Calculated properties

Nb7Ge in I4/mmm, -1.5% uniaxial strain along [110]
functional: DFT-PBEsol
DOS within ~0.2 eV of EF: 1.102 states/eV per atom
strain energy: 1.513 meV/atom
uniaxial stress σ (positive in tension): -1.685 GPa

ClPrS in P4/nmm, +1.2% shear strain between [110] and [001]
functional: B3LYP
calculated band-gap energy: 2.2 eV

Bi4CaO8Sr in Cm
functional: DD-RSH-CAM
calculated direct band gap: 4.626 eV
median of the optical transition energies: 8.360 eV

SSeTl in P21/c
functional: rev-vdW-DF2
remark: doubtful: the cell's symmetry or starting geometry may have kept it from a lower structure
reciprocal of the direction-averaged inverse hole effective mass: 0.394 m_0

Hf3P4Ta in P3m1
functional: DFT (r2SCAN)
mean atomic volume: 17 A^3/atom

AlMgZr6 in Amm2
functional: PET-OMAD-S (machine-learned potential)
Voigt–Reuss–Hill shear modulus: 37.21 GPa
VRH-averaged elastic modulus E: 97.23 GPa
max. Γ phonon freq. (computed cell): 294.0 cm-1
E − E(P4/mmm ordering): -0.228 meV/atom
isotropic Poisson ratio (VRH): 0.306
aggregate compressional wave velocity VP: 4.739 km s⁻¹

Au3HfRhTi in P4mm
functional: v2-sregTM
DOS within ~0.2 eV of EF: 0.719 states/eV per atom

GaMgN3Si in Cc
functional: DFT-PBEsol
calculated band-gap energy: 3.5 eV

CoMoNb in Cm, Cm order
functional: vdW-DF3-opt1
calculated band-gap energy: 0.0 eV

CLu2N2O2 in P63/mmc
functional: MACE-MPA-0 (machine-learned potential)
remark: without LO-TO splitting
highest-frequency Γ mode without LO–TO splitting: 2100 cm-1

BiFO in P3m1
functional: r2SCANh
calculated band-gap energy: 2.6 eV
experimental value: BiFO (P4/nmm): optical gap = 3.67 eV (from a Tauc plot for an indirect gap, at an unstated temperature, by diffuse reflectance, on a powder)

MgGeS2 in P4/mmm
functional: DFT-PBEsol
incompressibility: 75 GPa

TiTaCu5Pt in Pmm2, -1.2% biaxial strain in the (001) plane
functional: DFT-PBEsol
mean atomic volume: 13 A^3/atom

BrHILu in P-3m1, P-3m1 order with 15% unlike pairs
functional: HSE06+D3
relative energy taking the P-3m1 atomic ordering with 10% unlike-species pairs as zero: 0.544 meV/atom

C6H14S5 in C2, at 3 GPa
functional: MS-B86bl
reciprocal of the direction-averaged inverse hole effective mass: 1.550 m_0

As2GeTe4 in R-3m
functional: optB88-vdW
calculated direct band gap: 0.299 eV

Ga2GeO6Si in P31m, at 12 GPa
functional: hybrid DFT (HSE06)
effective mass of electrons: 0.37 m_0

WC-type TeZr, -1.2% uniaxial strain along [11-20]
functional: LAK
DOS within ~0.2 eV of EF: 0.132 states/eV per atom

LiO6Pb2Sc in R3
functional: DFT-PBEsol
effective mass of electrons: 0.41 m_0

W4S4Te3Se in Cm
functional: r2SCAN+D3(BJ)
mean atomic volume: 21 A^3/atom

PSbTi2 in P63/mmc, -1% uniaxial strain along [11-20]
functional: MVS
calculated band-gap energy: 0.0 eV

F12FeGe2Mn3 in C2, on the lattice of Mn3FeSn2F12
functional: rev-vdW-DF2+U
maximum local spin moment: 4.676 Bohr magnetons

Br6CaK2Pb in Fm-3m
functional: vdW-DF-cx
remark: doubtful: it includes the strain energy of another functional's geometry
ΔHf: -1.9 eV atom⁻¹

TiTaRu2Ga4 in P4mm
functional: LAK
remark: doubtful: it includes the strain energy of another functional's geometry
ΔHf: -0.3 eV atom⁻¹